Q: What does DFT (r2SCAN) give for the (001) surface plane of scandium aluminum oxide (Sc3AlO) [Cmcm] (ScAl-terminated, with Sc beneath)?
A: The workfunction is 3.82 eV.

Q: What does DFT (r2SCAN) give for the (101) surface of Pd5SnSi [P4/mmm] (ending in Pd over Pd and SnSi)?
A: The workfunction is 4.52 eV.

Task: estimate the DFT (r2SCAN) result for the intermetallic CoGa3 (001) surface [P42/mnm] (terminated by a half layer of Ga, with CoGa beneath).
Answer: workfunction 4.02 eV

Task: estimate the DFT (r2SCAN) result for the (001) surface of BaAu [Pnma] (ending in BaAu over BaAu).
Answer: workfunction 2.27 eV

Task: estimate the DFT (r2SCAN) result for the intermetallic Y5Ir3 (10-10) surface [P63/mcm] (Y-terminated, with Y and Ir beneath).
Answer: workfunction 3.26 eV

Q: What does DFT (r2SCAN) give for the intermetallic TiW7 (001) surface [P4/mmm] (terminated by 2 W, with 2 W and 2 W beneath)?
A: The workfunction is 4.09 eV.

Task: estimate the DFT (r2SCAN) result for the Sc6AsS5 (010) surface [C2/m] (Sc2S2-terminated, with Sc2AsS beneath).
Answer: workfunction 2.83 eV

Q: What does DFT (r2SCAN) give for the iridium ditelluride (100) surface [C2/m] (Te-terminated, with Ir beneath)?
A: The workfunction is 4.95 eV.
Measurements on IrTe2 (P-3m1) find a work function of 5.3 eV (single crystal, (001) face, 298 K, photoemission secondary-electron edge).